DFT results

strontium aluminate (C2, No. 5), +0.75% equibiaxial strain in (010) by HSE06 -> calculated min. direct gap 6.002 eV [experiment: unstrained SrAl2O4 (P21): band gap 6.5 eV]
TiRhAs (F-43m, No. 216) by HSE06 -> calculated min. direct gap 2.487 eV
BaMgAg<sub>2</sub>V<sub>2</sub>O<sub>8</sub> (P-3, No. 147), uniaxially strained by +2.25% along [1-100] by r²SCAN -> calculated min. direct gap 3.208 eV
Rb<sub>2</sub>Pd<sub>3</sub>Se<sub>4</sub> (Fmmm, No. 69) by HSE06 -> calculated min. direct gap 1.993 eV
Na<sub>2</sub>ThAu<sub>2</sub>Te<sub>4</sub> (C2/m, No. 12) by r2SCAN50 -> calculated min. direct gap 3.236 eV
ordered In<sub>0.2</sub>Al<sub>0.8</sub>N (R-3m, No. 166), -0.8% equibiaxial strain in (0001) by LAK -> calculated min. direct gap 4.159 eV [experiment: In0.2Al0.8N (alloy, P63mc): band gap 4.44 eV (film, in the basal plane, 300 K, spectroscopic ellipsometry)]
La<sub>2</sub>SeF<sub>2</sub>Cl<sub>2</sub> (R-3m, No. 166), uniaxially strained by +2.4% along [1-100] by DD-r2SCANH+SOC -> calculated min. direct gap 4.558 eV
ordered Zn<sub>0.25</sub>Hg<sub>0.75</sub>Te (P-43m, No. 215) by r²SCAN (remark: doubtful: the gap is so narrow that the bands may be crossed or inverted) -> calculated min. direct gap 0.115 eV